DFT results

ReWO6 (space group P4/mmm, No. 123) (P = 4 GPa) was studied in r²SCAN, where its calculated band-gap energy equals 0.0 eV. Within PET-OMat-S (machine-learned potential), Ta3Nb2VN6 (space group Pm) (-2% biaxial strain in the (100) plane) is found to have an atomic volume of 10 Å³ per atom. Sn3PbO8 (space group Cmmm, No. 65) was studied in PBEsol, where its heat of formation equals -1.5 eV atom⁻¹. Within GW (G0W0 from PBE), cubic rubidium cadmium trifluoride (space group Pm-3m, No. 221) is found to have a calculated Eg^dir of 7.913 eV. Within rev-vdW-DF2, InGa2B3As6 (space group P3m1, No. 156) is found to have a cell length a of 3.486 Å, a cell length c of 19.85 Å, a mass density of 5.851 g/cc and a mean nearest-neighbour distance of 2.295 Å. SrEuAsI (space group R3m, No. 160) (sheared by +6.75% between the [1-100] and [0001] axes) was studied in WC, where its maximum spin magnetic moment on a single atom equals 6.789 μB. Within revPBE, CdHgSe2 (space group P-4m2) (+1% biaxial strain in the (001) plane) is found to have an atomic volume of 32 Å³ per atom. WC-type zirconium monotelluride ((0001) plane strained biaxially by -0.75%) was studied in MACE-MPA-0 (machine-learned potential), where its E_strain equals 1.276 meV atom⁻¹ and its ⟨σ∥⟩ (tension positive) equals -1.172 GPa. Ru2Ni2Cu3Al7 (space group P4mm) was studied in PET-OMat-S (machine-learned potential), where its bulk modulus B0 equals 148 GPa. Zn13Fe (space group C2/m, No. 12) (sheared by +4.5% between the [100] and [010] axes) was studied in WC, where its density of states within about 0.4 eV of the Fermi energy equals 0.300 states/eV per atom. ordered Cs0.5Rb0.5PbBr3 (space group P4/mmm, No. 123) was studied in vdW-DF-cx, where its hole effective mass mh* harmonically averaged over directions equals 0.173 mₑ. W2MnCsO8 (space group P-1, No. 2) was studied in PBE+U, where its heat of formation equals -2.1 eV atom⁻¹. Within PBE, Al6Co2Pt (space group P4/mmm, No. 123) (P = 4 GPa) is found to have a change in cell volume of -3.016 %. Within PBE, GeSiN2O (space group Cm) (-1.5% biaxial strain in the (001) plane) is found to have a lowest Γ-point phonon frequency excluding acoustic modes (imaginary reported as negative) of 207.4 cm^-1. Within PBEsol, Pb3Sn3WO12 (space group R3) is found to have a lowest Γ-point phonon frequency excluding acoustic modes (imaginary reported as negative) of 52.56 cm^-1. Zn2HgCd3Te6 (space group P3m1, No. 156) (P = 4.5 GPa) was studied in PBE, where its cell length a equals 4.398 Å, its cell length c equals 21.98 Å, its mass density equals 6.468 g/cc, its mean nearest-neighbour distance equals 2.685 Å, its shortest Te–neighbor distance in the first coordination shell equals 2.603 Å and its first-shell Te bond distance (max.) equals 2.766 Å. Within PBE, AlRhMnTa (space group F-43m, No. 216) is found to have an arithmetic mean of the Voigt and Reuss shear moduli of 114.9 GPa, an E_VRH of 293.3 GPa, a second-order elastic constant C11 of 372.0 GPa, a second-order elastic constant C12 of 141.8 GPa and a second-order elastic constant C44 of 114.7 GPa. Within PET-OMAD-S (machine-learned potential), cubic diamond (carbon) is found to have an arithmetic mean of the Voigt and Reuss shear moduli of 471.1 GPa, an E_VRH of 1031 GPa, a second-order elastic constant C11 of 960.4 GPa, a second-order elastic constant C12 of 155.8 GPa, a second-order elastic constant C44 of 523.4 GPa and a polycrystalline Poisson's ratio ν (Hill average) of 0.095. In experiments on it, the shear modulus is 535.7 GPa (diamond), the Young's modulus is 1000 GPa (diamond, 298 K), the C11 is 1076 GPa (diamond, single crystal, 298 K, adiabatic), the C12 is 125.3 GPa (diamond, single crystal, GHz-ultrasonic interferometry), the C44 is 578 GPa (diamond, single crystal, 298 K) and the Poisson's ratio is 0.07 (diamond, CVD). Within HSE06@PBE, wurtzite CdSe (space group P63mc) is found to have a calculated band-gap energy of 1.4 eV. When it is measured, the band gap is 1.8 eV (0 K). ordered ZnSe0.5Te0.5 (space group R3m, No. 160) ((0001) plane strained biaxially by -3%) was studied in PBE, where its strain along the (0001) plane normal equals 1.841 %. Ba4KSb3O (space group I4/mcm, No. 140) (+2% uniaxial deformation along [001]) was studied in PBE, where its calculated Eg^dir equals 1.062 eV. Within r²SCAN, NbVO4 (space group Cmmm, No. 65) ((001) plane strained biaxially by +3%) is found to have a net magnetic moment μ of 0.3 μB per atom. Ga2Ni9Nb (space group P4/mmm, No. 123) ((001) biaxial strain, ε∥ = +2%, ε⊥ = 0) was studied in WC, where its calculated band-gap energy equals 0.0 eV. Within GW (G0W0 from PBE), boron nitride (space group Fmm2, No. 42) ((010) plane strained biaxially by +0.75%) is found to have a calculated band-gap energy of 4.9 eV. In the lab, unstrained BN (phase not stated) shows a band gap of 6.0 eV (indirect). Within RPBE, SnAu2Ni (space group F-43m, No. 216) (remark: doubtful: it includes the strain energy of another functional's geometry) is found to have a heat of formation of 0.0 eV atom⁻¹. W4Se5Te3 (space group Pm) was studied in rev-vdW-DF2 (remark: doubtful), where its effective mass of electrons equals 0.60 mₑ. Cd3SSeTe (space group P3m1) (-1% biaxial strain in the (11-20) plane) was studied in PBE+D3(BJ), where its calculated Eg^dir equals 0.173 eV. GaCaGeH (space group P3m1, No. 156) ((0001) plane strained biaxially by -1%) was studied in LDA (remark: doubtful: the gap is so narrow that the bands may be inverted), where its hole effective mass mh* harmonically averaged over directions equals 0.245 mₑ. TiO2-II (space group Pbcn) (+1% uniaxial strain along [001]) was studied in GW (G0W0 from PBE), where its calculated band-gap energy equals 4.0 eV. In experiments on TiO2 (Pbcn), the optical gap is 3.18 eV (nanostructure, roughly, taken as an indirect gap, at an unstated temperature, by EELS and diffuse reflectance, on a nanocrystalline powder). Within PBE+D3(BJ), beta-Sb2Te3 (space group C2/m) (at 4 GPa) is found to have a calculated band-gap energy of 0.0 eV. In experiments on Sb2Te3 (R-3m) at ambient pressure, the band gap is 0.3 eV (300 K). Bi2MnSr (space group P4/nmm, No. 129) was studied in MACE-MPA-0 (machine-learned potential), where its heat of formation equals -0.3 eV atom⁻¹. Within PET-OMat-S (machine-learned potential), AlFeLa2O6 (space group P4/mmm, No. 123) is found to have an arithmetic mean of the Voigt and Reuss shear moduli of 108.9 GPa, an E_VRH of 254.4 GPa, a second-order elastic constant C11 of 253.8 GPa, a second-order elastic constant C12 of 65.10 GPa, a second-order elastic constant C13 of 60.56 GPa and a second-order elastic constant C33 of 270.4 GPa.